First-principles data

crystal; space group; case; functional; average volume per atom [A^3/atom]; measured
orthorhombic CuSrO2; -; -1.5% biaxial strain in the (001) plane; PET-OMAD-S (machine-learned potential); 13.7; -
Nb2CN; Cmmm, orthorhombic; -; PET-MAD-S 1.6 (machine-learned potential); 11.2; -
Al9Pt2; P21/c, monoclinic; +0.75% biaxial strain in the (001) plane; PET-OMat-S (machine-learned potential); 16.9; -
WSSe; R3m, rhombohedral; -; PBE+D3(BJ); 18.5; -
ordered Zn0.5Hg0.5Te; P-4m2, tetragonal; -; SevenNet-l3i5 (machine-learned potential); 33.0; -
CrTaC2; P-6m2, hexagonal; at 20 GPa; DFT-PBE; 10.9; -
hcp Rh; -; -; MEAM (force field); 13.7; Rh (Fm-3m): volume = 13.75 Å³/atom (diffraction)
Nb2Si2CGe3; Amm2, orthorhombic; -; DFT-PBE; 19.3; -